DFT-PBEsol gives trigonal SrTeWO₆ in P3 a heat of formation of -2.12 eV/atom.
HISS predicts that C6H8N10O10 in P-1 (remark: doubtful) has a harmonic average of the effective mass of holes over crystal directions of 2.582 m_e.
DFT (r2SCAN) predicts that Pb2ZrSnO6 in Pm (-0.75% biaxial strain in the (001) plane) has a cell length a of 4.139 Å, a lattice constant b of 4.094 Å, a length of lattice vector c of 8.354 Å, a crystallographic density Dx of 8.451 g/cc, a nearest-neighbor distance averaged over all atoms of 2.103 Å and a minimum first-shell distance around O of 2.005 Å.
DFT (r2SCAN) predicts that orthorhombic WCrOs in Imma (on the lattice of WCrFe) has a nearest-neighbor distance averaged over all atoms of 2.450 Å and a mean Os-site bond distance (CN = 6) of 2.373 Å.
DFT-PBEsol predicts that hexagonal Ta₂Rh₂GaAl in P6̄m2 has a DOS within ~0.2 eV of EF of 0.515 states/eV per atom, an isotropic shear modulus μ (Hill approximation) of 61.42 GPa, an E_VRH of 168.0 GPa, an elastic stiffness constant C11 of 350.7 GPa, an elastic stiffness constant C12 of 169.0 GPa and an elastic stiffness constant C13 of 127.2 GPa.
DFT (r2SCAN) predicts that trigonal FeSb₂O₆ in P3̄1m has a net magnetic moment μ of 0.45 Bohr magnetons per atom.
rVV10 predicts that α-O in C2/m (+2% uniaxial strain along [010], other dimensions held) has a largest atomic spin magnetic moment of 0.645 μ_B.
MACE-MPA-0 (machine-learned potential) gives rhombohedral BaSrIrMg in R3m (-2.4% biaxial strain in the (0001) plane) an energy difference ΔE with respect to the unstrained lattice of 10.89 meV/atom and an average of the two in-plane principal stresses (tension taken as positive) of -2.051 GPa.
DFT-PBEsol predicts that tetragonal MnCoZn₂ in P4/mmm has a net magnetic moment μ of 1.07 Bohr magnetons per atom.
MS0 predicts that tetragonal Gd₂NBi in P4/nmm has a theoretical bandgap of 0.00 eV.
optPBE-vdW gives monoclinic Ge₃As₂Sb in C2/m (+1.5% biaxial strain in the (001) plane) an energy difference ΔE with respect to the unstrained lattice of 2.864 meV/atom and an average of the two in-plane principal stresses (tension taken as positive) of 1.168 GPa.
DFT-PBEsol predicts that ZrPdAgTl in F-43m has an average volume per atom of 18.4 Å³ per atom.
DFT-PBEsol gives rhombohedral In₂Al₃AsP₄ in R3m (+1.6% biaxial strain in the (0001) plane, other dimensions held) a theoretical lowest direct bandgap of 0.976 eV.
hybrid DFT (HSE06) predicts that trigonal InAl₂N₂P in P3m1 has a theoretical bandgap of 0.00 eV.
WC gives monoclinic Ga₄P₃F₃ in Cm an average volume per atom of 17.2 Å³ per atom.
LDA+U gives orthorhombic Li₈ZrSnO₈ in Amm2 (remark: doubtful) a harmonic average of the effective mass of holes over crystal directions of 2.748 m_e.
PET-OMat-S (machine-learned potential) predicts that SbTeSe3 in P21/m (remark: doubtful: it relaxed to a cell whose proportions differ from the given one's by over 8%) has an average volume per atom of 31.9 Å³ per atom.
HSE06+D3 gives rhombohedral GaS in R3̄m (-1% biaxial strain in the (10-10) plane) an electron effective mass of 0.51 m_e.
PET-OMat-S (machine-learned potential) predicts that PuRh3 in Pm-3m (+1% biaxial strain in the (110) plane) has an average volume per atom of 16.6 Å³ per atom. As measured, unstrained PuRh3 (Pm-3m) has a volume of 16.11 Å³/atom (diffraction).
DFT-PBEsol predicts that monoclinic BeCd₂Te₂Se in Cm has a bulk modulus B0 of 47 GPa.
PET-OMat-S (machine-learned potential) predicts that rhombohedral LuWN₃ in R3c has an average volume per atom of 12.2 Å³ per atom.
rev-vdW-DF2 predicts that monoclinic La₂Sc₄As₂S in Cm has a DOS within ~0.2 eV of EF of 0.967 states/eV per atom.
WC gives tetragonal Ca₂VO₄ in I4/mmm a net magnetic moment μ of 0.12 Bohr magnetons per atom.
DFT (r2SCAN) predicts that rhombohedral NiTiO₃ in R3̄ (R-3 order with 62% unlike pairs) (remark: not the ground state) has a crystallographic density Dx of 5.035 g/cc, a nearest-neighbor distance averaged over all atoms of 1.888 Å, a cell length a of 5.045 Å and a length of lattice vector c of 27.76 Å. In the lab, NiTiO3 (hexagonal, R-3) shows a density of 5 g/cm³ (298 K).